First-principles data

HSE06 hybrid DFT run on trigonal KPtO6I (P312) finished: theoretical band gap = 4.0 eV
HSE06 hybrid DFT run on monoclinic ScGa2AlO6(001) (C2/c), 10.3 Å thick layer finished: theoretical band gap = 4.2 eV
HSE06 hybrid DFT run on monoclinic LuO2 (C2/m) finished: theoretical band gap = 5.9 eV
HSE12s run on double perovskite lanthanum zinc titanate(010), 8.4 Å thick layer finished: theoretical band gap = 4.9 eV [observed: bulk La2ZnTiO6 (P21/c): band gap = 3.9 eV (powder, diffuse reflectance)]
r2SCAN+rVV10 run on tetragonal tin monosulfide(100) (I4/m), 11.1 Å thick layer finished: theoretical band gap = 1.4 eV [observed: bulk SnS (Pnma): band gap = 1.06 eV (single crystal, 300 K, indirect, XPS and IPES)]
vdW-DF3-opt2 run on tetragonal SrMg4(101) (I4/m), 12.8 Å thick layer finished: theoretical band gap = 0.0 eV
HSEsol+SOC run on orthorhombic Cu2GeSSe2(100) (Cmc21), 5.8 Å thick layer finished: theoretical band gap = 1.8 eV
HISS+SOC run on tetragonal Ca2AuGa(110) (P4/mmm), 10.1 Å thick layer finished: theoretical band gap = 0.0 eV
HSE06+D3(BJ) run on monoclinic HfSeTe (Cm), two-dimensional (2D) nanosheet, 2-layer finished: theoretical band gap = 0.3 eV
HSEsol run on rhombohedral Mg2LaAu4Zn (R-3m) finished: theoretical band gap = 0.0 eV
HSE06@PBE run on rutile hafnium oxide(001), 8.0 Å thick layer finished: theoretical band gap = 4.8 eV [observed: bulk HfO2 (phase not stated): band gap = 5.55 eV]
BEEF-vdW run on monoclinic Ta2NbMo2S10 (Cm) finished: theoretical band gap = 0.0 eV
HSE06 hybrid DFT run on wurtzite zinc sulfide (P63mc) finished: theoretical band gap = 3.4 eV [observed: band gap = 3.91 eV (2H, 2 K, gap at Gamma)]
DFT (PBEsol) run on tetragonal Ti2Pt2GaSb(110) (I-42d), 8.6 Å thick layer finished: theoretical band gap = 0.0 eV
HSE12s run on monoclinic Sr4Ir2CdIn3 (Cm) finished: theoretical band gap = 0.0 eV
HSE06+D3(BJ) run on V3Te2 (I4/mmm), sheet, 1 layer finished: theoretical band gap = 0.0 eV